Computed values

In₇Ga₁₆ReN₂₄ in Pm by HSE06 → formation energy from the elements -0.26 eV atom⁻¹
CaTmAu₂ in Fm-3m by r²SCAN → bulk modulus B 81 GPa
PdTi8As4Te8 in R-3m by r²SCAN → mean atomic volume 22.4 Å3/atom
FrAc₂SbTe₂ in P6₃/mmc by r²SCAN+D4 → mean atomic volume 44.2 Å3/atom
CaMg15Ge16AsN31 in P1 by r²SCAN → mean atomic volume 12.1 Å3/atom
CuInHfSe3 in Cmcm by r²SCAN → mean atomic volume 23.3 Å3/atom
Y₅Ta₂O₁₂ in C2/m by r²SCAN → magnetic moment per atom 0.00 Bohr magnetons per atom
Ce₂ZnZr₅N₁₀ in Cm by r²SCAN → shear modulus 101 GPa, tensile modulus 259 GPa
Ba₄Hf₄O₁₁(O₂) in Immm by r²SCAN → bulk modulus B 167 GPa
MgCoSi in Pnma by r²SCAN → shear modulus 66 GPa, tensile modulus 169 GPa
Sr₂₃ZnZr₄O₃₂ in Cm by PBE0 → mass density 4.75 g/cm3, energy relative to the most stable decomposition products 29 meV per atom
cubic CdS in F-43m by r²SCAN → formation energy from the elements -0.81 eV atom⁻¹; vs measured: formation enthalpy = -148 kJ/mol (give or take 0.022, at 298 K, by oxide melt solution calorimetry)
Rb4Nb4SbO6(B2O5)3(BO3) in P1 by derived from HSE06, and from the study of self-trapping (r²SCAN, with the carrier's self-interaction removed) → computed bandgap minus the depth of the self-trapped hole (STH) level 2.14 eV
TaGa2Al in I4/mmm, (112) surface by RPBE → carbon adsorption energy calculated with the RPBE functional 2.37 eV
Pd₁₁Ag₂₄Te in Cm by r²SCAN → bulk modulus B 120 GPa
Li₃Y₄Mg₂₉ in P3m1 by r²SCAN → magnetic moment per atom 0.00 Bohr magnetons per atom
Pd7Al in Fm-3m by r²SCAN → computed band gap 0.00 eV
TlBa4Ti2Ta3O16 in P4/mmm by HSE06 → computed band gap 2.76 eV
CsIr₂Sb₂ in I4/mmm by r²SCAN+rVV10 → magnetic moment per atom 0.00 Bohr magnetons per atom
Mg₂Au₃TaO₆ in C2/m by HSE06 → computed minimum vertical gap between the valence and conduction bands 2.11 eV
MoCrB2 in I41md, (110) surface, no spin by LDA → surface formation energy 3.33 J/m^2
Zr₃H₅ in C2/m by r²SCAN → mass density 5.66 g/cm3, energy relative to the most stable decomposition products 1 meV per atom, atomisation energy per atom 4.19 eV atom⁻¹, density of states at the Fermi energy 0.24 per eV per atom
LiAgMg3Ge2S8 in P-4 by HSE06 → computed band gap 3.00 eV
Mg32CrV7O40 in P4/m by r²SCAN+U → formation energy from the elements -2.84 eV atom⁻¹